DFT results

LuInGa2O6 in P-3m1
functional: DFT (PBE)
hole effective mass mh* harmonically averaged over directions: 2.557 m₀
Hill-averaged shear modulus GH: 73.88 GPa
modulus of elasticity (Hill average): 193.1 GPa
elastic stiffness c11: 252.2 GPa
elastic stiffness c12: 122.2 GPa
elastic stiffness c13: 126.7 GPa

CaZn2Sb2 in P-3m1, at 4 GPa
functional: DFT (PBE)
lattice constant a: 4.393 angstrom
cell parameter along the c axis: 7.247 angstrom
density: 5.682 g/cm³
mean nearest-neighbour (NN) spacing: 2.762 angstrom
smallest first-neighbour distance of zinc: 2.671 angstrom
d_max from Zn to its first coordination shell: 2.753 angstrom
measured: CaZn2Sb2 (trigonal CaAl2Si2 type, P-3m1) at ambient pressure: a = 4.434, c = 7.449 Å (173 K, single crystal x-ray diffraction)